[MACE-MPA-0 (machine-learned potential)] AlMn3Pt4 in Im-3m, No. 229 (remark: not the ground state): volume = 14.9 Å³ per atom
[PET-OMat-S (machine-learned potential)] tin(IV) oxide (SnO2) in P4_2/nmc, No. 137: volume = 11.9 Å³ per atom [measured: SnO2 (P42/mnm): volume = 11.92 Å³/atom (diffraction)]
[PBE] ordered Ge0.2Si0.8 in R-3m, No. 166: volume = 21.0 Å³ per atom
[PBEsol] AgAuSn2 in P3m1, No. 156: volume = 22.4 Å³ per atom
[PBE+D3(BJ)] AgGaSSe in Pm, No. 6, -0.75% biaxial strain in the (010) plane: volume = 18.8 Å³ per atom
[PBE] ordered Ge0.625Sn0.375 in P3m1, No. 156, -2% biaxial strain in the (11-20) plane: volume = 27.6 Å³ per atom
[PBEsol] AsIZn2 in P3m1, No. 156: volume = 23.2 Å³ per atom
[PBE] As2MgSn in R3m, No. 160, +1.5% uniaxial strain along [11-20]: volume = 29.4 Å³ per atom
[MACE-MPA-0 (machine-learned potential)] PdPt3Si2 in Amm2, No. 38, +1% biaxial strain in the (010) plane: volume = 14.9 Å³ per atom
[SevenNet-l3i5 (machine-learned potential)] AgAs2BaRh in I-4m2, No. 119, +1.5% biaxial strain in the (001) plane: volume = 22.4 Å³ per atom
[PBEsol] zinc silicon nitride (ZnSiN2) in P3m1, No. 156, +3.6% biaxial strain in the (0001) plane: volume = 11.0 Å³ per atom
[PBEsol] H6HgPb2 in I4/mmm, No. 139: volume = 12.0 Å³ per atom
[PBE] CoGe3Pd2Ti3 in Amm2, No. 38, -0.5% uniaxial strain along [100]: volume = 15.2 Å³ per atom
[EAM (force field)] AgAl in R-3m, -1% uniaxial strain along [1-100]: volume = 16.6 Å³ per atom
[rev-vdW-DF2] TiMo2ReS8 in P-6m2: volume = 18.1 Å³ per atom
[PBE+U] Sb2VMoO8 in Pc: volume = 13.0 Å³ per atom